formula, symmetry, method, V/N [Å^3/atom], expt.
zirconium tritelluride, P21/m, rev-vdW-DF2, 29.0, "volume 28.95 Å³/atom (293 K, diffraction)"